Benchmark for Ba2Mg(BO3)2 (R-3m)

### Volume
| source | value | notes |
|---|---|---|
| MACE-MPA-0 (machine-learned potential) | 13.08 Å³/atom | calculated |
| r2SCAN+D4 | 12.34 Å³/atom | calculated |
| AM05 | 12.35 Å³/atom | calculated |
| r2SCAN0 | 12.28 Å³/atom | calculated |
| GGA-PBEsol | 12.19 Å³/atom | calculated |
| MACE-MPA-0+D3(BJ) (machine-learned potential) | 12.7 Å³/atom | calculated |
| GGA-PBE | 12.84 Å³/atom | calculated |
| vdW-DF-cx | 12.38 Å³/atom | calculated |
| HSE | 12.49 Å³/atom | calculated |
| r²SCAN | 12.45 Å³/atom | calculated |
| r2SCAN+rVV10 | 12.26 Å³/atom | calculated |
| DFT-LDA | 11.85 Å³/atom | calculated |
| SevenNet-l3i5+D3(BJ) (machine-learned potential) | 12.6 Å³/atom | calculated |
| PET-OMAD-S (machine-learned potential) | 12.28 Å³/atom | calculated |
| lab | 12.38 Å³/atom | diffraction |

### Lattice constant a
| source | value | notes |
|---|---|---|
| GGA-PBEsol | 5.331 Å | calculated |
| r²SCAN | 5.352 Å | calculated |
| lab | 5.343 Å | X-ray diffraction |

### Lattice constant c
| source | value | notes |
|---|---|---|
| r²SCAN | 16.57 Å | calculated |
| GGA-PBEsol | 16.34 Å | calculated |
| lab | 16.52 Å | diffraction |